DFT results

Ga3Al3As4Sb2 [#8] by HISS+SOC -> volume 24.5 Å^3/atom
Ca2Bi2O7 [#12] by r2SCAN+D3(BJ) -> volume 17.2 Å^3/atom
HfAuCd2 [F-43m] by LDA (remark: without LO-TO splitting) -> highest optical phonon frequency at Γ 147 cm^-1
SrCa2F6 [P-31m] by GW (G₀W₀@HSE06) -> calculated Eg 11.00 eV
SrLa2SnO6 [#146] by PBEsol -> volume 15.5 Å^3/atom
ZrIrNiSi2 [#119] by SevenNet-0 (machine-learned potential) -> C44 41.82 GPa, Poisson's ratio νH in the Hill approximation 0.396, longitudinal sound velocity vl (polycrystalline) 5.235 km s⁻¹, transverse wave speed cT in a polycrystalline solid 2.173 km s⁻¹, Debye temperature from elastic constants 297.7 K
NbS [P-6m2], +2% biaxial strain in the (10-10) plane by N12-SX -> volume 15.5 Å^3/atom [experiment: unstrained NbS (P-6m2): volume = 15.55 Å³/atom (diffraction)]
Li2Sc2STe3 [#5] by MACE-MPA-0 (machine-learned potential) -> frequency of the lowest Γ-point optical mode (negative values denote imaginary frequencies) 47.58 cm^-1
1T-TaS2 [P-3m1] by r2SCAN+D3(BJ) -> lattice parameter along the a axis 3.363 Å, unit cell dimension c 5.925 Å, crystallographic density Dx 7.013 g cm⁻³, nearest-neighbor distance averaged over all atoms 2.464 Å, min. S–1NN distance 2.464 Å, d_max from S to its first coordination shell 2.464 Å [experiment: a = 3.369, c = 5.894 Å (1T, X-ray powder diffraction), density = 7.1 g/cm³ (1s, pycnometry)]
YInSe3 [#160] by MACE-MPA-0+D3(BJ) (machine-learned potential) -> volume 28.6 Å^3/atom
Ta3Ga2 [#127] by LDA -> volume 15.9 Å^3/atom
Sc2InAlGaN5 [#8] by LDA (remark: doubtful: it includes the strain energy of another functional's geometry) -> excess enthalpy over a mechanical mixture of C2/m Sc2InAl2N5 and C2/m Sc2InGa2N5 2.869 meV atom⁻¹